Simulation summary

Within HSE06 hybrid DFT, Al₇InMn₃SrTe₁₆ [P1, No. 1] is found to have a theoretical least direct gap of 2.14 eV.
Within HSE06 hybrid DFT, V9S11 [C2/m] is found to have a theoretical least direct gap of 0.58 eV.
BF₃O₃Zn₃ [P6₃/m, No. 176] was studied in HSE06 hybrid DFT, where its theoretical least direct gap equals 5.38 eV.
Rb2InGaTe4 [I-42m] was studied in HSE06 hybrid DFT, where its theoretical least direct gap equals 2.00 eV and its theoretical band gap with spin-orbit coupling equals 1.41 eV.
Within HSE06 hybrid DFT, BBa₂Cl₁₇Zr₆ [I4/m, No. 87] is found to have a theoretical least direct gap of 1.78 eV.
Within HSE06 hybrid DFT, ZnI2 [P1] is found to have a theoretical least direct gap of 3.45 eV and a theoretical band gap with spin-orbit coupling of 3.13 eV. Experiment gives ZnI2 (I41/acd) a band gap of 4.75 eV.
Within HSE06 hybrid DFT, GaI₃In [P2₁/c, No. 14] is found to have a theoretical least direct gap of 3.03 eV and a theoretical band gap with spin-orbit coupling of 2.82 eV.
BeF₆Ni [P2₁/c, No. 14] was studied in HSE06 hybrid DFT, where its theoretical least direct gap equals 3.64 eV.
Within HSE06 hybrid DFT, Ba₃O₉W₂ [R3̄c, No. 167] is found to have a theoretical least direct gap of 5.18 eV, a theoretical band gap with spin-orbit coupling of 5.09 eV, a density of 7.31 g/cm³ and an energy above competing phases of 11 meV/atom.
Within HSE06 hybrid DFT, PbH₆C₂P₂O₆ [P6₃, No. 173] is found to have a theoretical least direct gap of 4.46 eV.
GeNNa [P6₃mc, No. 186] was studied in HSE06 hybrid DFT, where its theoretical least direct gap equals 3.03 eV.
AlNaSe₂ [Cc, No. 9] was studied in HSE06 hybrid DFT, where its theoretical least direct gap equals 3.29 eV and its theoretical band gap with spin-orbit coupling equals 3.28 eV.
Within HSE06 hybrid DFT, AlI₁₂LiZr₆ [R3̄, No. 148] is found to have a theoretical least direct gap of 0.52 eV.
Ba2AlNbO6 [R-3m] was studied in HSE06 hybrid DFT, where its theoretical least direct gap equals 4.22 eV and its theoretical band gap with spin-orbit coupling equals 4.22 eV.
Within r²SCAN+U, Bi₂O₄Sr [R3̄m, No. 166] is found to have a theoretical least direct gap of 3.03 eV.
Li₅S₄Sc [Pmmn, No. 59] was studied in HSE06 hybrid DFT, where its theoretical least direct gap equals 4.58 eV.
Within r²SCAN+rVV10, CsLi₁₁S₁₆Sb₃Ta [P2₁, No. 4] is found to have a theoretical least direct gap of 2.59 eV.
Within HSE06 hybrid DFT, AlCrO3 [R32] is found to have a theoretical least direct gap of 5.14 eV, a density of 4.66 g/cm³ and an energy above competing phases of 19 meV/atom.
zinc selenite (ZnSeO₃) [Pbca, No. 61] was studied in r2SCAN meta-GGA, where its theoretical least direct gap equals 4.70 eV.
zinc selenate (ZnSeO₄) [Pnma, No. 62] was studied in HSE06 hybrid DFT, where its theoretical least direct gap equals 4.55 eV and its theoretical band gap with spin-orbit coupling equals 4.52 eV.
Ca₃GeSn₂Te₆ [P3̄m1, No. 164] was studied in HSE06+D3, where its theoretical least direct gap equals 1.31 eV, its theoretical band gap with spin-orbit coupling equals 1.18 eV, its density equals 5.53 g/cm³ and its energy above competing phases equals 69 meV/atom.
zinc-blende boron monoarsenide was studied in HSE06 hybrid DFT, where its theoretical least direct gap equals 4.11 eV and its theoretical band gap with spin-orbit coupling equals 1.75 eV. As measured, it has a smallest direct gap of 4.12 eV (298 K, ellipsometry) and a band gap of 1.82 eV (cubic (zinc blende), single crystal, 300 K, UV-visible absorption).
Within HSE06+D3, GeN₂Sn [I4̄2d, No. 122] is found to have a theoretical least direct gap of 1.04 eV, a theoretical band gap with spin-orbit coupling of 0.35 eV, a density of 6.59 g/cm³ and an energy above competing phases of 446 meV/atom.
Within HSE06 hybrid DFT, CsMgTe₃Y [Cmcm, No. 63] is found to have a theoretical least direct gap of 2.52 eV and a theoretical band gap with spin-orbit coupling of 2.13 eV.